DFT results

According to r2SCAN+D3(BJ), magnesium monosulfide (#136) has a static permittivity of 6. Experiment gives MgS (rock salt, Fm-3m) a static permittivity of 11. At the optPBE-vdW level, InRh2Ta2 (#139) shows a density of states within about 0.4 eV of the Fermi level of 0.683 states/eV per atom. At the rVV10 level, TeSe2 (#5) (uniaxially strained by -3% along [010], zero transverse strain) (remark: doubtful: it relaxed to a cell whose proportions differ from the given one's by over 8%) shows an energy relative to the unstrained cell of 3.576 meV/atom and a uniaxial stress, positive in tension of -1.324 GPa. At the SevenNet-l3i5 (machine-learned potential) level, Mn2SrNAs (#63) shows a lowest optical phonon at the zone centre (negative if imaginary) of 62.46 cm⁻¹. According to DD-r2SCANH, Li2Ag2TiS4 (I-42m) has a calculated band gap of 2.9 eV. According to r²SCAN, Ir7PdSi4 (#121) (remark: without LO-TO splitting) has a top optical phonon of 403 cm-1. According to HLE17, RuLaBa2O6 (#148) ((0001) plane strained biaxially by +0.75%) (remark: not the ground state) has a largest spin moment on one atom of 2.127 μB. As measured, unstrained RuLaBa2O6 (P-1) has an ordered moment of 1.96 μB (powder, for Ru, neutron diffraction). According to HSE, CoIrTiGe (#119) (+1% strain applied along the [001] axis) has a volume of 13 Å³/atom. At the MACE-MPA-0 (machine-learned potential) level, Ga5N2As3 (#160) (under 3 GPa) (remark: without LO-TO splitting) shows a top optical phonon of 568 cm-1. According to HSE, YNi2Ga2C (P4/mmm) has an elastic constant C33 of 235.1 GPa, an elastic constant C44 of 85.94 GPa, a Poisson's ratio (Hill average) of 0.271, a longitudinal speed of sound in a polycrystal of 5.919 km/s, a transverse speed of sound in a polycrystal of 3.318 km/s and an elastic Debye temperature of 459.7 K. According to BEEF-vdW, BiSc2LiO6 (#146) has an energy of formation of -2.4 eV/atom. According to SevenNet-0+D3(BJ) (machine-learned potential), CuSCO3F3 (R-3) has a volume of 12 Å³/atom.